First-principles data

## LiMnF4 (C2/m)
DFT (r2SCAN) results
volume: 11 Å³/atom

## Pt4Sb3TeCl (Pm)
DFT (r2SCAN) results
crystal density: 8.76 g/cc
E_hull (compound itself excluded from the hull): 102 meV/atom
crystal binding energy relative to isolated atoms: 4.17 eV per atom
DOS at E_F: 0.35 per eV per atom

## orthorhombic SrBiO3 (Pnma)
DFT (r2SCAN) results
crystal density: 7.39 g/cc
E_hull (compound itself excluded from the hull): 23 meV/atom
crystal binding energy relative to isolated atoms: 4.49 eV per atom
DOS at E_F: 0.19 per eV per atom

## Na2O2 (P-62m)
DFT (r2SCAN) results
crystal density: 2.69 g/cc
E_hull (compound itself excluded from the hull): -88 meV/atom
experimental value: density 2.55 g/cm³ (293 K)

## orthorhombic TiCoGe (Pnma)
DFT (r2SCAN) results
magnetization M: 0.3 μB per atom

## orthorhombic barium manganese tetrafluoride (Cmc2_1)
DFT (r2SCAN) results
crystal density: 4.69 g/cc
E_hull (compound itself excluded from the hull): -8 meV/atom
crystal binding energy relative to isolated atoms: 5.01 eV per atom
experimental value: density 4.634 g/cm³ (X-ray density)

## trigonal LiYZn2Si2 (P-3m1)
DFT (r2SCAN) results
crystal density: 4.63 g/cc
crystal binding energy relative to isolated atoms: 3.47 eV per atom
DOS at E_F: 0.163 per eV per atom

## In2SiTe5 (Imm2)
DFT (r2SCAN) results
bulk modulus B: 21 GPa

## LiBe2MoO4 (P2/c)
r2SCAN+U results
ΔE_f: -2.4 eV per atom

## 1T-manganese(IV) oxide
r2SCAN+rVV10 results
crystal density: 4.64 g/cc
E_hull (compound itself excluded from the hull): 91 meV/atom
crystal binding energy relative to isolated atoms: 5.04 eV per atom
experimental value: MnO2 (pyrolusite, P42/mnm): density 5.03 g/cm³ (298 K); MnO2 (tetragonal, P42/mnm): cohesive energy 4.4716 eV per atom (0 K)

## hexagonal ZrTa6B4C5 (P-6m2)
DFT (r2SCAN) results
magnetization M: 0.0 μB per atom

## hexagonal molybdenum(IV) telluride
r2SCAN+D4 results
volume: 26 Å³/atom
experimental value: volume 24.96 Å³/atom (diffraction)

## Hf6SiAs2 (P-62m)
DFT (r2SCAN) results
magnetization M: 0.0 μB per atom

## triclinic Ca6Sn5Si7O30 (P-1)
r2SCANh results
calculated E_g^SOC: 5.07 eV
crystal density: 4.44 g/cc
E_hull (compound itself excluded from the hull): 16 meV/atom

## MoSbO4 (I41md), share: 20
HSE06 with 20% exact exchange results
band gap calculated using HSE06 with 20% Hartree–Fock exchange: 0.00 eV

## TiNi4P2 (P42/mnm)
DFT (r2SCAN) results
volume: 12 Å³/atom

## monoclinic Hg2PCl2 (C2/m)
hybrid DFT (HSE06) results
calculated energy band gap: 2.6 eV

## hexagonal TaAuZn (P6_3/mmc)
DFT (r2SCAN) results
shear modulus: 66 GPa
modulus of elasticity: 177 GPa

## tetragonal LaCuSb2 (P4/nmm), spin-paired calculation
DFT (r2SCAN) results
shear modulus: 28 GPa
modulus of elasticity: 73 GPa

## orthorhombic GdAu2 (Fddd)
DFT (r2SCAN) results
volume: 22 Å³/atom

## orthorhombic HgAuSBr (Pbcm)
r2SCAN+rVV10 results
volume: 28 Å³/atom

## hexagonal NaTaO2 (P6_3/mmc)
DFT (r2SCAN) results
shear modulus: 119.5 GPa
modulus of elasticity: 291 GPa

## cubic CdO2 (Pa-3)
DFT (r2SCAN) results
crystal density: 6.39 g/cc
E_hull (compound itself excluded from the hull): 177 meV/atom
crystal binding energy relative to isolated atoms: 2.92 eV per atom

## CaPt2O4 (P42/mmc)
r2SCAN+rVV10 results
calculated energy band gap: 0.0 eV

## Gd3TlC (Pm-3m)
DFT (r2SCAN) results
ΔE_f: -0.5 eV per atom

## GdPdAs (R3m)
DFT (r2SCAN) results
remark: the magnetic order is undecided
magnetization M: 0.8 μB per atom

## hexagonal RbScCl3 (P6_3/mmc)
DFT-PBE results
maximum local magnetic moment: 0.12 μB
μ_0M: 0.02 T
abs(P(E_F)): 63 %
lowest energy among non-FM spin configurations, referenced to FM: 2 meV per magnetic atom

## BaMgSe2 (R-3m)
DFT (r2SCAN) results
magnetization M: 0.0 μB per atom

## monoclinic RbCuFe2O4 (P2_1)
DFT (r2SCAN) results
crystal density: 4.26 g/cc
E_hull (compound itself excluded from the hull): 52 meV/atom
crystal binding energy relative to isolated atoms: 4.63 eV per atom

## orthorhombic LuWN3 (P2_12_12_1)
r2SCAN+rVV10 results
magnetization M: 0.0 μB per atom

## tetragonal LaScSi (I4/mmm)
DFT-PBE results
crystal density: 4.62 g/cc
E_hull (compound itself excluded from the hull): 6 meV/atom
crystal binding energy relative to isolated atoms: 4.92 eV per atom
DOS at E_F: 1.18 per eV per atom

## orthorhombic thallium(III) oxychloride (Pmmn)
hybrid DFT (HSE06) results
calculated direct gap E_g^dir: 2.22 eV